First-principles data

ordered CoGe₀.₂₅Si₀.₇₅ (#146), -3.6% (101̄0) biaxial strain; PBEsol; length of lattice vector c 7.454 Å; density 7.739 g/cc; mean nearest-neighbour distance 2.273 Å; minimum first-shell distance around Si 2.255 Å; longest Si–neighbour distance in the first coordination sphere 2.806 Å; lattice strain perpendicular to the (101̄0) planes 3.273 %
Mn₂Co₄GeSb (#166), -3% (0001) biaxial strain; LDA (remark: doubtful); density of states within about 0.2 eV of the Fermi energy 0.809 states/eV per atom; spin polarization near EF -27.23 %; energy relative to the unstrained structure 26.23 meV atom⁻¹
cubic Ti₂C, +1.5% (001) biaxial strain; r2SCAN; density 4.404 g/cc; mean nearest-neighbour distance 2.096 Å; minimum first-shell distance around C 2.096 Å; longest C–neighbour distance in the first coordination sphere 2.119 Å; lattice strain perpendicular to the (001) planes -1.764 %
Cd₃S₂Se (#156), -1% (0001) biaxial strain; PET-MAD-S 1.6+D3(BJ) (machine-learned potential); lowest optical phonon frequency at Γ (imaginary shown as negative) 29.92 cm-1
FeCd₁₅Al₄ (#146); PBE; largest on-site spin moment 1.820 Bohr magnetons
MgZn₅O₆ (#146); MACE-MPA-0 (machine-learned potential) (remark: without LO-TO splitting); highest Γ-point phonon frequency 506 cm-1
Pb₃Sn (#160); SevenNet-l3i5 (machine-learned potential); c11 25.06 GPa; c12 28.04 GPa; c13 30.32 GPa; c33 41.99 GPa; c44 3.69 GPa
B₃P₂As (#119), uniaxially strained by -0.5% along [100]; MACE-MPA-0+D3(BJ) (machine-learned potential); energy relative to the unstrained structure 0.228 meV atom⁻¹; uniaxial normal stress (compression negative) -1.201 GPa
SnCr₃O₇ (#11); r2SCAN; largest on-site spin moment 2.580 Bohr magnetons
B3N2Sb (P31m); revPBE; computed smallest direct gap 1.661 eV
K₂NaInAs₂ (#72); PET-MAD-S 1.6+D3(BJ) (machine-learned potential); lowest optical phonon frequency at Γ (imaginary shown as negative) 70.37 cm-1
Y₃Sc₂GaN₆ (#156), +0.8% (112̄0) biaxial strain; PBEsol (remark: doubtful: the gap is so narrow that the bands may be inverted); harmonic mean of the directional hole effective masses 0.565 m_0
Bi2SbS3 (P-3m1); PBEsol; mean atomic volume 23.4 Å³ per atom
ordered HfS₁.₅Se₀.₅ (#156), at p = 8 GPa; mBJ; harmonic mean of the directional hole effective masses 0.366 m_0
Ba₂MgFe₄Sn₄ (#63); PBE; lattice parameter along the a axis 11.66 Å; unit-cell parameter b 7.438 Å; length of lattice vector c 12.29 Å
ordered BaZr₀.₅Ti₀.₅O₃ (#123), -1.5% (001) biaxial strain; rigid-ion Morse (force field); energy relative to the unstrained structure 6.809 meV atom⁻¹; mean biaxial stress (tension positive) -5.420 GPa
Al₂O₃ (#160), +1.5% (0001) biaxial strain; LDA; mean atomic volume 9.1 Å³ per atom; vs expt.: unstrained Al2O3 (R-3c): volume 8.47 Å³/atom (300 K, diffraction)
GeSnO4 (Cmmm); PBE; lowest optical phonon frequency at Γ (imaginary shown as negative) 120.7 cm-1
Mn₂Pt₃Ni₃ (#99); r2SCAN (remark: doubtful: it includes the strain energy of another functional's geometry); ΔEf -0.36 eV per atom
AgAuO (#123); PBEsol; ΔEf 0.18 eV per atom
spinel ZnMn₂O₄; PBEsol; largest on-site spin moment 3.527 Bohr magnetons
ZrTaNb₄N₆ (#156), -0.75% (0001) biaxial strain; PBE; density of states within about 0.4 eV of the Fermi energy 0.239 states/eV per atom
CoAu6Si (P4/mmm); LDA; net magnetic moment μ 0.00 Bohr magnetons per atom
Ti₄Mo₂CN (#164), at p = 2 GPa; PBE; lattice parameter along the a axis 2.927 Å; length of lattice vector c 14.26 Å; density 6.424 g/cc; mean nearest-neighbour distance 2.282 Å; minimum first-shell distance around N 2.075 Å; longest N–neighbour distance in the first coordination sphere 2.075 Å